Computed values

Compound & Symmetry & Case & expt. & Method & Remark & Result \\
\hline
antiperovskite Na$_{3}$OBr & - & - & bulk modulus = 58.6 GPa (cubic) & DFT (r2SCAN) & - & bulk modulus 36 GPa \\
MgAlCrS4 & Imma & - & - & r²SCAN+rVV10 & - & bulk modulus 90 GPa \\
RbNaO & P4/nmm & - & - & DFT (r2SCAN) & - & density 3.82 g/cm³; energy above competing phases -6 meV/atom \\
Y3Cu5 & Cmcm & (041) surface & - & DFT (r2SCAN) & - & surface energy 1.23 J/m2 \\
Ag2MgGeSe4 & I-4 & - & - & AMSET without the carriers' screening of phonons (r²SCAN's bands fitted to HSE06's, with spin-orbit coupling) & - & share of polar phonons in the pure crystal's scattering of holes at 300 K 84 %; ratio of the best axis's peak power factor with holes at 300 K by AMSET to the worst axis's at that doping 1.2; peak power factor with holes at 300 K by AMSET along the best axis 5.0 μW/(cm K²); conductivity with 10¹⁹ holes per cm³ at 300 K by AMSET 30 S/cm; mobility with 10¹⁹ holes per cm³ at 300 K by AMSET 19 cm²/(V s) \\
ScAlCO & P63mc & (21-30) surface & - & DFT (r2SCAN) & - & surface energy 1.98 J/m2 \\
FeCo$_{2}$O$_{4}$ & Imma & temperature: 300, grain: 50, mass of: O, mass: 51.0 & - & Boltzmann equation in r²SCAN+U, with O's mass set to 51 & without scattering by spins & lattice thermal conductivity along b at 300 K by the Boltzmann equation in r2SCAN+U, with one element's mass changed 20.36 W/(m K); lattice thermal conductivity along c at 300 K by the Boltzmann equation in r2SCAN+U, with one element's mass changed 18.86 W/(m K); mean lattice thermal conductivity in grains of 50 nm at 300 K by the Boltzmann equation in r2SCAN+U, with one element's mass changed 8.76 W/(m K) \\
1T-HfS2 & P-3m1 & - & electronic permittivity = 6.3 (in the basal plane, FTIR micro-reflectance) & r²SCAN with independent particles and HSE06's gap & - & spread of the onset of absorption between polarisations 0.00 eV; electronic permittivity by independent particles 7.56; limiting solar efficiency of a film 30 nm thick 2.93 %; absorption coefficient at 589 nm 0.00 per μm \\
ScHf3 & P63/mmc & - & - & isotropic Eliashberg theory in r²SCAN & - & superconducting temperature by isotropic Eliashberg theory in r2SCAN 0.0 K \\
Sr2ZnGe2O7 & P-421m & - & - & AMSET without the carriers' screening of phonons (r²SCAN's bands fitted to HSE06's, with spin-orbit coupling) & - & share of polar phonons in the pure crystal's scattering of electrons at 900 K 100 %; ratio of the best axis's peak power factor with electrons at 900 K by AMSET to the worst axis's at that doping 1.1; peak power factor with electrons at 900 K by AMSET along the best axis 2.0 μW/(cm K²); conductivity with 10¹⁹ electrons per cm³ at 900 K by AMSET 9 S/cm; mobility with 10¹⁹ electrons per cm³ at 900 K by AMSET 6 cm²/(V s) \\
SnMgP$_{2}$ & I$\bar{4}$2d & bands: hse06, direction: fastest, kelvin: 300, field: 100, length: 50, height: 0.55, mass: 0.115 & - & ensemble Monte Carlo (on r²SCAN's valleys corrected by HSE06, with an input set by hand) & with an input chosen by hand & maximum drift velocity of electrons 2.031 10⁷ cm/s; field at which electrons reach 90% of their maximum velocity 15 kV/cm; field at the electrons' peak velocity 21 kV/cm; fall of the electrons' velocity between the field of its maximum and twice that field 35 %; drift velocity of electrons at 100 kV/cm 0.78 10⁷ cm/s; mean energy of electrons at 100 kV/cm 0.569 eV \\
Li2SnSiS4 & I-42m & - & - & r²SCAN+rVV10 & - & energy of formation -1.01 eV/atom \\
CaMnTe2 & P-4m2 & - & - & hybrid DFT (HSE06) & - & calculated band gap 3.15 eV \\
perovskite RhTbO$_{3}$ & - & - & - & the Bethe-Salpeter equation for an X-ray absorption spectrum (on r²SCAN's bands) & at one of O's 2 sites & cross-section at the first peak of the O K edge by the Bethe-Salpeter equation 1.87 Mb \\
SrTh3Bi4 & Cmmm & - & - & r²SCAN+rVV10 & - & net moment 0.00 μB/atom \\
SnHgCu$_{2}$Te$_{2}$Se$_{2}$ & C2 & - & - & Meep, on r²SCAN+rVV10 & - & wire-grid extinction ratio at 365 nm 24.4 dB; wire-grid transmittance at 365 nm 67 % \\
ZrSnO4 & Cmmm & - & - & hybrid DFT (HSE06) & - & calculated band gap 3.94 eV \\
Mg$_{3}$Ca$_{4}$H$_{14}$ & P$\bar{6}$2m & gap: G0W0, wavelength: 589, thickness: 500 & - & r²SCAN with independent particles and G0W0's gap, at 589 nm & - & refractive index at 589 nm, if that lies below the direct gap 1.88; birefringence at 589 nm, if that lies below the direct gap 0.050 \\
dreyerite (VBiO$_{4}$) & - & - & VBiO4 (C2/c): thermal conductivity = 1.74 W/(m K) (polycrystal, 96% dense, 295 K, laser flash diffusivity with DSC heat capacity) & DFT (r2SCAN) & - & lattice thermal conductivity along a at 300 K by the Boltzmann equation in r2SCAN 1.59 W/(m K); lattice thermal conductivity along b at 300 K by the Boltzmann equation in r2SCAN 1.59 W/(m K); lattice thermal conductivity along c at 300 K by the Boltzmann equation in r2SCAN 2.51 W/(m K); free path beyond which half of the heat is carried at 300 K by the Boltzmann equation in r2SCAN 4.1 nm; mean lattice thermal conductivity with one isotope of each element at 300 K by the Boltzmann equation in r2SCAN 1.89 W/(m K); share of the heat-carrying phonons' scattering that is by four-phonon collisions at 300 K by the Boltzmann equation in r2SCAN 17.5 % \\
In$_{3}$Te$_{2}$ & R$\bar{3}$m & - & - & DFT (r2SCAN) & - & phonon-limited resistivity at 300 K along the best direction in r2SCAN 26.96 μΩ cm; ratio of the highest to the lowest resistivity by direction in r2SCAN 1.80; phonon-limited resistivity at 77 K by Ziman's formula in r2SCAN 6.99 μΩ cm; rise of the phonon-limited resistivity with temperature at 300 K in r2SCAN 0.341 % per K; Drude lifetime of the electrons at 300 K in r2SCAN 8.0 fs; plasma energy in r2SCAN 4.38 eV \\
NbCuGe & Pnma & - & - & DFT (r2SCAN) & - & energy of formation -0.33 eV/atom \\
CdAg$_{2}$GeS$_{4}$ & Pmn2$_{1}$ & - & - & r²SCAN, of the electrons alone, at long wavelengths & - & birefringence 0.092; refractive index 2.508 \\
hexagonal La$_{2}$O$_{2}$S & - & - & - & DFT (r2SCAN) & - & net moment 0.00 μB/atom \\
Cs$_{2}$SiB$_{4}$O$_{9}$ & C2 & - & - & DFT (r2SCAN) & without LO-TO splitting & top optical phonon 1410 cm-1 \\
CaZn2 & Imma & - & - & DFT (r2SCAN) & - & resistivity at 300 K of a square wire 8 nm wide in r2SCAN, with any correction for spin-orbit coupling 35.8 μΩ cm; Drude lifetime of the electrons at 300 K in r2SCAN, with any correction for spin-orbit coupling 10.6 fs; phonon-limited resistivity at 77 K by Ziman's formula in r2SCAN, with any correction for spin-orbit coupling 3.89 μΩ cm; plasma energy in r2SCAN, with any correction for spin-orbit coupling 4.67 eV; rise of the phonon-limited resistivity with temperature at 300 K in r2SCAN, with any correction for spin-orbit coupling 0.351 % per K; ratio of the highest to the lowest resistivity by direction 1.42 \\
NiAs-type TiSb & P6$_{3}$/mmc & - & - & DFT (r2SCAN) & - & resistivity times mean free path 18.0 10⁻¹⁶ Ω m²; resistivity times mean free path, along the best axis 10.2 10⁻¹⁶ Ω m²; resistivity times mean free path, along the worst axis 29.0 10⁻¹⁶ Ω m²; spin polarisation of the current, negative for the minority spin 0.00 % \\
Al$_{2}$Ca$_{4}$Si$_{2}$O$_{11}$ & R$\bar{3}$c & - & - & DFT (r2SCAN) & - & calculated band gap 5.54 eV \\
V$_{2}$MgO$_{5}$ & Cmcm & - & - & r²SCAN+rVV10 & - & bulk modulus 114 GPa \\
Zn$_{3}$LiNaO$_{4}$ & Cm & - & - & at 0 K, r²SCAN & - & largest clamped Pockels coefficient r 3.78 pm/V; clamped n³r over the permittivity along the field in the best direction 1.61 pm/V; largest clamped n³r 27.3 pm/V \\
AlCuTeSe & Cc & - & - & a model fitted to full electron-phonon transport (PBEsol, on bands fitted to HSE06's, with spin-orbit coupling) & not converged & best power factor with holes, as a mean over directions, by a model fitted to full matrix elements 12 μW/(cm K²) \\
BaNb2O6 & C2221 & - & - & DFT (r2SCAN) & - & bulk modulus 97 GPa \\
Al2Ge2O7 & C2/c & - & - & hybrid DFT (HSE06) & - & complexity factor of the electrons in HSE06 1; electron mass in HSE06, in the lightest direction 0.39 mₑ; electron mass in HSE06, in the heaviest direction 0.43 mₑ; least vertical distance from the electrons' band to the next, near its edge, in HSE06 1.97 eV; assured complexity factor of the electrons in HSE06 1; assured density-of-states mass of the electrons in HSE06 0.40 mₑ \\